First-principles data

| Compound | Symmetry | Case | Functional | Remark | Result | expt. |
|---|---|---|---|---|---|---|
| RbAg2RhF6 | No. 148 | under biaxial strain of -0.8% in the (11-20) plane | r2SCANh | - | calculated minimum direct energy gap 3.420 eV | - |
| Cs2Ga2SeTe3 | C2 | - | DFT (LDA) | - | calculated minimum direct energy gap 1.381 eV | - |
| HfSn2S5Se | No. 8 | uniaxial strain ∥ [001]: -3% | r2SCAN+D3(BJ) | - | calculated minimum direct energy gap 1.199 eV | - |
| hafnium(IV) oxide (HfO2) | No. 12 | - | r2SCANh | - | calculated minimum direct energy gap 6.668 eV | HfO2 (phase not stated): smallest direct gap = 5.9 eV |
| half-Heusler HfRhAs | - | - | HLE17 | - | calculated minimum direct energy gap 0.425 eV | - |
| Li2GaScO4 | No. 82 | - | r2SCAN+SOC | - | calculated minimum direct energy gap 5.106 eV | - |
| Rb4MgP2 | No. 166 | - | r2SCAN+SOC | - | calculated minimum direct energy gap 0.888 eV | - |
| BaLa2TiO6 | No. 146 | - | DFT-HSE06 | - | calculated minimum direct energy gap 5.116 eV | - |
| Cd6HfO8 | No. 225 | - | WC | doubtful: the gap is so narrow that the bands may be crossed or inverted | calculated minimum direct energy gap 0.099 eV | - |
| In6GaAlSb8 | No. 160 | - | DFT-HSE06 | - | calculated minimum direct energy gap 0.240 eV | - |
| SnSe2O6 | No. 14 | +2.4% (100) biaxial strain, out-of-plane dimension fixed | DFT-HSE06 | - | calculated minimum direct energy gap 4.953 eV; strain energy 5.347 meV per atom; direction-averaged in-plane stress σip (positive for tension) 2.258 GPa | - |
| BeHgS2 | No. 8 | - | M06-2X | - | calculated minimum direct energy gap 4.617 eV | - |
| ScNbO4 | Cmc21 | +1.6% biaxial strain in the (001) plane | DFT-HSE06 | - | calculated minimum direct energy gap 4.411 eV; strain energy 5.765 meV per atom; direction-averaged in-plane stress σip (positive for tension) 4.460 GPa | unstrained ScNbO4 (monoclinic wolframite-type, P2/c): band gap = 4.8 eV (powder, UV-vis diffuse reflectance) |
| AlGa2PAs2 | No. 119 | uniaxial strain ∥ [100]: +3% | BLYP | - | calculated minimum direct energy gap 1.016 eV | - |
| CdI2-type stannic selenide | - | uniaxial strain ∥ [1-100]: +0.75% | HSE06+D3(BJ) | - | calculated minimum direct energy gap 1.851 eV | unstrained SnSe2 (P-3m1): smallest direct gap = 1.62 eV (optical measurement) |
| O3-NaCoO2 | R-3m | +1% biaxial strain in the (0001) plane | DFT-r2SCAN | - | calculated minimum direct energy gap 1.798 eV | - |
| Tl2ZrF6 | No. 164 | under biaxial strain of +1% in the (0001) plane | WC | - | calculated minimum direct energy gap 5.067 eV | - |
| CuAgGa2Br8 | No. 5 | at p = 6 GPa | B3PW91 | - | calculated minimum direct energy gap 3.724 eV | - |
| NaGeAs | No. 186 | - | AM05 | - | calculated minimum direct energy gap 0.631 eV | - |
| cadmium monosulfide (CdS) | No. 160 | +2.25% (0001) biaxial strain, out-of-plane dimension fixed | mBJ | - | calculated minimum direct energy gap 2.549 eV | unstrained CdS (greenockite, P63mc): band gap = 2.4 eV |
| alpha-Al4SiC4 | - | ε = +2.25% along [11-20], all other strain components zero | DFT-HSE06 | - | calculated minimum direct energy gap 2.669 eV | unstrained Al4SiC4 (hexagonal wurtzite-type Al4SiC4, P63mc): smallest direct gap = 3.2 eV (phase modulated spectroscopic ellipsometry) |
| Cs2HgSnS4 | No. 5 | - | DFT-HSE06 | - | calculated minimum direct energy gap 2.860 eV | - |
| Sc3In3Al2N8 | No. 10 | - | DFT-PBEsol | - | calculated minimum direct energy gap 2.159 eV | - |
| PSI | C2/m | - | rVV10 | - | calculated minimum direct energy gap 1.182 eV | - |
| Li2NbBiO6 | No. 148 | - | r2SCANh | - | calculated minimum direct energy gap 3.088 eV | - |
| Zn2SeTe | No. 115 | ε = +1.5% along [001], all other strain components zero | r2SCAN+D3(BJ) | - | calculated minimum direct energy gap 1.460 eV | unstrained ZnSe0.5Te0.5 (alloy, F-43m): band gap = 2.3 eV |
| AlSiS | No. 166 | under biaxial strain of +1.5% in the (0001) plane | HLE17 | - | calculated minimum direct energy gap 2.123 eV | - |
| In2GaAlSb4 | No. 6 | - | DFT-r2SCAN | - | calculated minimum direct energy gap 0.180 eV | - |
| Sr4S3Se | No. 221 | - | DFT-PBEsol | - | calculated minimum direct energy gap 2.220 eV | - |
| RbLaSTe | No. 160 | - | DFT-r2SCAN | - | calculated minimum direct energy gap 2.519 eV | - |
| Ga2AlP3 | No. 156 | under biaxial strain of +2% in the (0001) plane | PBEsol+D3(BJ) | - | calculated minimum direct energy gap 1.510 eV | - |
| Zn4SeS2Te | No. 8 | uniaxial strain ∥ [100]: +3.6% | r2SCAN+D4 | - | calculated minimum direct energy gap 1.101 eV | - |